DFT results

crystal & symmetry & system & method & remark & result & observed \\
\hline
C & R-3m & substitutional nitrogen impurity (NC), 1-in-32 doping, with +0.5% equibiaxial strain parallel to (111) & GGA-PBEsol & - & calculated maximum bandgap in the neighbourhood of the Fermi energy 3.403 eV; calculated ε(lowest unoccupied) − ε(highest occupied) 0.000 eV & undoped C (diamond II, Fd-3m): band gap 5.47 eV \\
BN & Fmm2 & freestanding sheet, 3-layer slab & LDA & - & energy of cleavage 0.15 J m-2 & - \\
TiTe2 (titanium telluride) & R3m & freestanding sheet, 4-layer slab & r²SCAN & doubtful & work function φ 5.23 eV & TiTe2 (1T-CdI2 type, P-3m1): work function 5.5 eV ((001) face, very-low-energy electron diffraction) \\
CoNi2Si6 (cobalt nickel silicide) & P-3m1 & (11-20)-oriented surface, film thickness 7.5 Å & GGA-PBE & - & work function φ 4.74 eV & - \\
Hf2TiSnS8 (hafnium titanium tin sulfide) & Cm & - & PET-MAD-S 1.6+D3(BJ) (machine-learned potential) & - & bulk modulus 37 GPa & - \\
SnTiSrBaO6 & I-4 & - & MACE-MPA-0+D3(BJ) (machine-learned potential) & - & bulk modulus 160 GPa & - \\
B20 MnSi & P213 & (001) surface, 8.9 Å film & r²SCAN & - & DOS near E_F (about ±0.2 eV) 0.557 states/eV per atom; spin polarization near the Fermi level 8.33 %; largest single-site spin moment (m_max) 3.202 μB & - \\
(010) intermetallic Cu3Al surface & P21/m & film thickness 5.4 Å & GGA-PBEsol & doubtful & DOS near E_F (about ±0.2 eV) 0.322 states/eV per atom & - \\
GeSi2N4 & Pm & neutral silicon-on-germanium antisite (SiGe) (site 2 of 2), pure-element reservoirs, 28-atom supercell & GGA-PBE & - & energy of formation -2.51 eV & - \\
Na4MoWO8 (sodium molybdenum tungsten oxide) & F-43m & - & GGA-PBEsol & doubtful: it includes the strain energy of another functional's geometry & formation energy -2.14 eV/atom & - \\
ordered W0.5Mo0.5S2 & C2/m & - & GLLB-SC & - & calculated VBM–CBM gap 1.28 eV & W0.5Mo0.5S2 (alloy, P63/mmc): band gap 1.4 eV (photoluminescence at ambient conditions) \\
ordered CdTe0.75Se0.25 & P-43m & - & MACE-MPA-0 (machine-learned potential) & - & Debye temperature from elastic constants 151.5 K & - \\
intermetallic PdAu & - & thin (110)-oriented layer, around 10 Å thick, {100} surface in the parent cubic setting & LDA & - & work function φ 5.75 eV & - \\
Sr3CuFe2O6 (strontium copper iron oxide) & P4/mmm & neutral oxygen vacancy (VO) (next to 2 Fe), periodic cell with 48 atoms & r²SCAN & - & DOS near E_F (about ±0.4 eV) 0.239 states/eV per atom; spin polarization near the Fermi level -46.70 %; total magnetic moment per cell 28.05 μB; largest single-site spin moment (m_max) 3.183 μB & - \\
(110) ordered Ta0.5Nb0.5 surface & Pm-3m & film thickness 9.3 Å & GGA-PBEsol & - & DOS near E_F (about ±0.2 eV) 1.260 states/eV per atom & - \\
SiO2 & C2 & nitrogen on the oxygen site (NO) (site 5 of 5), 6.25% N substitution & HSE06@PBE & - & calculated maximum bandgap in the neighbourhood of the Fermi energy 3.842 eV; calculated ε(lowest unoccupied) − ε(highest occupied) 2.652 eV; total magnetic moment per cell 1 μB; largest single-site spin moment (m_max) 0.283 μB & undoped SiO2 (quartz, P3121): band gap 9.0 eV (approximate) \\
Nb2PdSe3S3 & - & freestanding sheet & r²SCAN & doubtful & work function φ 5.27 eV & - \\
intermetallic Li2AuGa & F-43m & aluminum on the gallium site (AlGa), 1 out of 8 & LDA & - & DOS near E_F (about ±0.4 eV) 0.304 states/eV per atom & - \\
(110) fct PtFe surface & - & film thickness 9.5 Å & GGA-PBEsol & - & total magnetic moment per atom 1.70 Bohr magnetons per atom & - \\
MoSeTe & P-3m1 & sheet, 2 layers & GGA-PBE & - & calculated VBM–CBM gap 1.13 eV & - \\
orthorhombic CaCl2 & Pnnm & (001) surface, 4.1 Å film & MACE-MPA-0 (machine-learned potential) & doubtful & surface energy γ 0.20 J m-2 & - \\
WGe (tungsten germanide) & P213 & (001)-oriented surface, film thickness 7.5 Å & GGA-PBEsol & - & DOS near E_F (about ±0.2 eV) 0.539 states/eV per atom & - \\
CoNiSi4 (cobalt nickel silicide) & R-3m & - & r²SCAN & - & cell parameter a 3.769 Å; lattice constant c 18.49 Å & - \\
ZrSSe & P3m1 & freestanding sheet, 1 ML & PBE+D3(BJ) & - & formation energy -1.40 eV/atom & - \\
CaCdZnSb2 (calcium cadmium zinc antimonide) & P3m1 & (11-20)-oriented surface, film thickness 6.8 Å & GGA-PBEsol & - & surface energy γ 0.55 J m-2 & - \\
ordered Cd0.2Zn0.8S & Cm & neutral sulfur vacancy (VS) (site 1 of 5), periodic cell with 30 atoms & GGA-PBE & - & mean radial shift ⟨Δr⟩ of the defect's first neighbours (negative if inward) -0.292 Å; maximum displacement of a host atom from its unrelaxed position 0.511 Å & - \\
CsRb3Pt2Cl12 (cesium rubidium platinum chloride) & P-4m2 & - & r²SCAN & doubtful & electron effective mass 0.79 m_e & - \\
In2AlGaO6 & Cm & - & GGA-PBEsol & - & average distance from In to its 6 nearest neighbors 2.176 Å & - \\
intermetallic Co4Cu & Immm & - & MEAM (force field) & without LO-TO splitting & maximum zone-center phonon frequency (no LO-TO splitting) 273 1/cm & - \\
WVSe2Te2 & P-6m2 & - & HSE & - & largest single-site spin moment (m_max) 1.412 μB & - \\
LaYO3 (lanthanum yttrium oxide) & P3m1 & (11-20)-oriented surface, film thickness 5.7 Å & HSE06@PBE & - & electron affinity χ 1.17 eV & - \\
(110) rocksalt LiH surface & - & film thickness 5.6 Å & GGA-PBEsol & - & electron affinity χ 1.23 eV & - \\